Computed values

With DFT-r2SCAN, we obtain for CaMn$_3$Ti$_4$O$_{12}$ (calcium manganese titanium oxide) (space group Im-3) a formation energy of -2.94 eV/atom.

Calculations on Sr2Si5N8 (space group Pmn21) with DFT-HSE06 yield a calculated band gap of 4.46 eV. Experimentally, it has an optical gap of 4.4 eV (approximate, reflection spectrum).

Calculations on La$_8$CoNi$_2$ intermetallic (space group Pbcm) with DFT-r2SCAN yield a net magnetic moment of 0.07 μB/atom.

Calculations on Ba$_2$Zn intermetallic (space group I4/mmm) with optB86b-vdW yield a density of 4.60 g/cm³, an energy above competing phases of -11 meV/atom and a states at Fermi level of 1.15 per eV per atom.

Calculations on the (10-10) surface plane of PbSc$_3$N$_2$ (lead scandium nitride) (space group P6$_3$/mmc) with DFT-PBEsol yield a surface energy of 1.37 J/m2.

With r2SCAN+rVV10, we obtain for the (013) surface of Cs2AgNbS4 (space group Fddd) a surface energy of 0.27 J/m2.

With DFT-r2SCAN, we obtain for Ba$_3$Sb$_2$O (space group Pbam) a formation energy of -1.76 eV/atom.

Calculations on chalcopyrite CuAlSe2 (space group I-42d) with DFT-HSE06 yield a volume of 21.9 Å³/atom. Experimentally, it has a volume of 21.54 Å³/atom (diffraction).

Calculations on AgVI3 (space group R-3) with DFT-r2SCAN yield a formation energy of -0.62 eV/atom.

With diffusion Monte Carlo on cohesion (with LDA's fixed nodes), we obtain for Rb$_2$SrCl$_4$ (rubidium strontium chloride) (space group Pbam) a cohesive energy by diffusion Monte Carlo of 3.73 eV per atom.

Calculations on yttrium manganate (space group P6$_3$cm) with DFT-PBEsol yield a bulk modulus of 165 GPa.

With r2SCAN+U, we obtain for the (101) surface of FeCrTeO6 (space group P42nm) a surface energy of 1.49 J/m2.

With DFT-r2SCAN, we obtain for the (310) surface plane of MnPd$_4$ intermetallic (space group I4/m) a surface energy of 1.73 J/m2.

Calculations on ordered Sc$_{0.125}$Al$_{0.875}$N (space group Cm) with DFT-r2SCAN yield a shear modulus of 109 GPa and a Young's modulus of 276 GPa.

Calculations on ordered ZnSe$_{0.8}$S$_{0.2}$ (space group I-4) with G0W0@r2SCAN (with r2SCAN's spin-orbit coupling added) yield a calculated least direct gap by G0W0 with spin-orbit coupling of 2.80 eV and a calculated excess of the least direct gap over the band gap by G0W0 with spin-orbit coupling of 0.00 eV.

With r2SCANh, we obtain for CuPN2 (space group I-42d) a calculated least direct gap of 3.31 eV, a density of 5.34 g/cm³ and an energy above competing phases of -18 meV/atom.

Calculations on the (001) surface plane of MgPd$_3$P$_2$ (magnesium palladium phosphide) (space group C2/m) with DFT-r2SCAN yield a work function of 4.82 eV.

With DFT-r2SCAN, we obtain for the (310) surface of Ba3SrO4 (space group Pm-3m) a surface energy of 0.56 J/m2.

With derived from G0W0@HSE06, we obtain for CsBa2Ga2F11 (space group I4/mmm) a widening of HSE06's gap by G0W0 of 2.80 eV.

Calculations on K$_3$Ga$_2$As$_2$ (potassium gallium arsenide) (space group Immm) with DFT-r2SCAN yield a volume of 29.6 Å³/atom.

With AFQMC on cohesion (against r2SCAN), we obtain for ZnGa$_2$GeAs$_4$ (space group I-42m) a correction by AFQMC to the cohesive energy of 0.05 eV per atom.

With r2SCAN+DMFT at 600 K with a fixed double counting, paramagnetic, we obtain for MnRu3Si8 (space group C2/m) (double counting: fixed, kelvin: 600) a paramagnet's gap by DMFT of 0.0 eV.

Calculations on Na$_4$CrO$_5$ (sodium chromium oxide) (space group I4) with r2SCAN+U yield a volume of 11.9 Å³/atom.

Calculations on NbNiAl (space group Amm2) with DFT-r2SCAN yield a bulk modulus of 178 GPa.